DFT results

GGA-PBEsol run on orthorhombic SrCuO2, at 15 GPa finished: density of states within about 0.2 eV of the Fermi level = 0.163 states/eV per atom
DD-RSH-CAM run on CO2 phase III, at 4 GPa finished: calculated smallest direct gap = 12.82 eV
r2SCAN+rVV10 run on ZrTiV3Ni [R3m, rhombohedral], on the lattice of ZrTiV3Ir finished: density of states within about 0.2 eV of the Fermi level = 1.000 states/eV per atom
HSE06 hybrid DFT run on Rb3KCu2Sb2 [Pm, monoclinic] finished: calculated smallest direct gap = 1.822 eV, hole mass (harmonic mean over directions) = 1.751 m_e
PET-MAD-S 1.6 (machine-learned potential) run on B1 PbS, +0.5% biaxial strain in the (110) plane (remark: without LO-TO splitting) finished: highest zone-center phonon frequency = 75 cm⁻¹ [lab value: unstrained PbS (Fm-3m): highest zone-centre phonon = 65.04 cm⁻¹ (300 K, zone-centre TO phonon)]
vdW-DF-cx run on VSn [I4/mmm, tetragonal] finished: density of states within about 0.2 eV of the Fermi level = 0.835 states/eV per atom, mean Fermi velocity = 2.890 10⁵ m/s
DFT-LDA run on SnPbSe2, 2D sheet (remark: doubtful) finished: electron affinity = 4.48 eV
r2SCAN+D3(BJ) run on C10H8Br2Cl2As2Pt [P-1, triclinic] finished: density = 3.424 g/cm³, mean distance to the nearest neighbour = 1.381 Å, lattice constant a = 3.851 Å, lattice constant b = 8.519 Å, lattice constant c = 10.52 Å, mean distance from the As site to its 2 nearest neighbours = 1.832 Å